barium hafnium manganese oxide (Ba3Hf2MnO9) (space group P-3m1) / DFT (r2SCAN) / largest spin moment on one atom: 2.647 μB
spinel GeCu2O4 (space group I41/amd) / DFT (PBEsol) (remark: doubtful: it relaxed to a cell whose proportions differ from the given one's by over 8%) / largest spin moment on one atom: 0.553 μB; vs measured: ordered moment = 0.89 μB (for Cu, 2 K, neutron powder diffraction)
barium chromium oxide (Ba5Cr5O14) (space group P-3m1) / LDA+U (remark: not the ground state) / largest spin moment on one atom: 2.751 μB; vs measured: ordered moment = 1.4 μB (5-layer polytype, for Cr, 5 K, neutron powder diffraction)
CsVAsPS7 (space group P1) / DFT (PBEsol) / largest spin moment on one atom: 1.621 μB / energy of mixing from CsVP2S7 and CsVAs2S7 in the C2 structure: -4.519 meV/atom / density of states within about 0.4 eV of the Fermi level: 0.273 states/eV per atom / spin polarisation near the Fermi level: 93.81 %
CsCaMnCl6 (space group C2), (100) surface, 13.8 Å film / r²SCAN+rVV10 / largest spin moment on one atom: 3.757 μB
Mn-Co-Zn compound Mn2CoZn (space group F-43m), (110) surface plane, d_slab = 4.0 Å / AM05 / largest spin moment on one atom: 3.970 μB
cesium vanadium molybdenum oxide (CsVMo2O8) (space group P-3m1), (10-10) surface plane, d_slab = 4.9 Å / DFT-LDA / largest spin moment on one atom: 1.038 μB
indium gallium sulfide (InGa5S6) (space group P3m1), Zn-for-In substitution (Zn_In), 1/4 substitution / r²SCAN+D3(BJ)-ATM / largest spin moment on one atom: 0.089 μB
NpOS (space group P4/nmm) / DFT (r2SCAN) / largest spin moment on one atom: 3.154 μB
ErSeI (space group Pmmn) / HSE06+D3(BJ) (remark: not the ground state) / largest spin moment on one atom: 2.999 μB
C54 RuAl2, Sb-for-Al substitution (Sb_Al), 1/16 substitution / PBEsol+U / largest spin moment on one atom: 0.018 μB
MgMoN2 (space group P63/mmc), La substituting for Mo, 1 in 8 / PBEsol+U / largest spin moment on one atom: 0.594 μB
manganese chromium aluminum selenide (Mn2Cr3AlSe8) (space group R-3m) / vdW-DF-cx / largest spin moment on one atom: 4.490 μB
zirconium cobalt sulfide (Zr2CoS4) (space group Cm), (010) surface plane, d_slab = 3.6 Å / DFT (PBEsol) / largest spin moment on one atom: 1.058 μB
Sr3SmRhO6 (space group R-3c) / DFT (PBEsol) / largest spin moment on one atom: 4.963 μB
triclinic CaGe2O5, C-for-O substitution (C_O) (site 4 of 5), x_C = 5% / hybrid DFT (HSE06) (remark: doubtful: two programs disagree under PBEsol) / largest spin moment on one atom: 1.056 μB